Computed values

tetragonal GeO2 (1 0 0) surface, 8.9 Å thick film by HSE06@PBE => theoretical smallest direct gap 3.966 eV [expt.: bulk GeO2 (rutile, P42/mnm): band gap 4.68 eV (10 K, optical absorption)]
Y3LuN4 [Pm-3m] by MS2 => hole mass (harmonic mean over directions) 0.369 m_e
Cr12CdHgGe2 [Fm-3] by LAK => energy of mixing from Cr6CdGe and Cr6HgGe in the Pm-3 structure -0.743 meV/atom
α-SnO [P4/nmm], sheet, 1L nanosheet by PBE+D3(BJ) => energy of formation -1.24 eV per atom